{"formula": "Ga3 N4 Y1", "sg": "I-42m, no. 121", "xc": "HSE12", "calculated smallest direct gap [eV]": 3.539}
{"formula": "Ag1 Bi1 I6 In2", "sg": "R3, no. 146", "xc": "HISS", "remark": "without LO-TO splitting", "top zone-centre optical mode [cm^-1]": 122}
{"formula": "Ru4 V1 Zr3", "sg": "Im-3m, no. 229", "xc": "HISS", "atomic volume [Å³/atom]": 16.3}
{"formula": "lithium selenide", "sg": "Fdd2, no. 43", "xc": "PET-OMat-S (machine-learned potential)", "atomic volume [Å³/atom]": 17.6, "lab value": "Li2Se (Fm-3m): volume 18.05 Å³/atom (diffraction)"}
{"formula": "zinc-blende beryllium sulfide", "sg": "F-43m, no. 216", "case": "under biaxial strain of +2% in the (110) plane", "xc": "HSE", "calculated band gap [eV]": 4.06, "lab value": "unstrained BeS (F-43m): band gap 5.5 eV"}
{"formula": "Ca4H6BrCl", "sg": "C2/m", "xc": "r²SCAN", "a-axis lattice constant [angstrom]": 15.01, "cell length b [angstrom]": 3.864, "length of lattice vector c [angstrom]": 6.708, "ρ [g/cm^3]": 2.687, "⟨d_NN⟩ [angstrom]": 2.405, "lattice parameter β (conventional cell) [°]": 116.5}
{"formula": "Ba2RuInO6", "sg": "Fm-3m", "case": "+1% biaxial strain in the (111) plane", "xc": "r²SCAN+D3(BJ)-ATM", "remark": "not the ground state", "largest single-site spin moment (m_max) [Bohr magnetons]": 1.762, "total energy per atom referenced to zero strain [meV/atom]": 2.506, "avg. in-plane stress (+ = tension) [GPa]": 2.879}
{"formula": "Na1 Sc1 Se1 Te1", "sg": "I2_12_12_1, no. 24", "xc": "GGA-PBEsol", "effective mass of electrons [m_e]": 1.65}
{"formula": "Al1 Si1 Te3", "sg": "C2/m, no. 12", "case": "under biaxial strain of +1% in the (001) plane", "xc": "r²SCAN0", "calculated band gap [eV]": 2.54}
{"formula": "Cd3 Pt1", "sg": "Pmmm, no. 47", "xc": "HSE", "calculated band gap [eV]": 0.00}
{"formula": "ordered CdI1.5Cl1.5", "sg": "C2, no. 5", "xc": "GGA-PBEsol", "atomic volume [Å³/atom]": 42.0}
{"formula": "YScAlN3", "sg": "P3m1", "case": "-1% uniaxial strain along [0001]", "xc": "HSE", "calculated smallest direct gap [eV]": 2.539}
{"formula": "ordered Cd0.625Hg0.375S", "sg": "P3m1, no. 156", "xc": "Stillinger-Weber (force field)", "single-crystal elastic constant C44 [GPa]": 30.92, "ν_H": 0.272, "speed of sound (longitudinal, polycrystalline) [km s⁻¹]": 4.304, "speed of sound (shear waves, polycrystal) [km s⁻¹]": 2.409, "elastic Debye temperature θ_D [K]": 273.2}
{"formula": "iridarsenite (iridium diarsenide)", "sg": "P2_1/c, no. 14", "xc": "PET-OMAD-S (machine-learned potential)", "atomic volume [Å³/atom]": 17.5, "lab value": "volume 17.34 Å³/atom (diffraction)"}
{"formula": "Ag3 Nb8 Pd1", "sg": "C2/m, no. 12", "xc": "MACE-MPA-0 (machine-learned potential)", "G_H [GPa]": 58.63, "E_Hill [GPa]": 156.6, "highest zone-center phonon frequency of the computed cell [cm^-1]": 198.3, "mixing energy relative to Nb2Pd and Nb2Ag in the Fmmm structure [meV/atom]": 7.278, "ν_H": 0.335, "speed of sound (longitudinal, polycrystalline) [km s⁻¹]": 5.083}
{"formula": "ordered Mg0.5Zn0.5Y", "sg": "Fm-3m, no. 225", "xc": "MS0", "average DOS within approximately ±0.2 eV of the Fermi level [states/eV per atom]": 0.995, "average band velocity magnitude at E_F [10⁵ m/s]": 2.898}